- CdSe (P63/mmc), started as NiAs type: LDA compression modulus 79 GPa [measured: CdSe (P63mc): bulk modulus 53.4 GPa]
- BaNb₂O₆ (barium metaniobate) (#51), +2.4% biaxial strain in the (001) plane, other dimensions held: PET-OMat-S (machine-learned potential) E_strain 16.72 meV per atom, mean in-plane stress (negative in compression) 7.086 GPa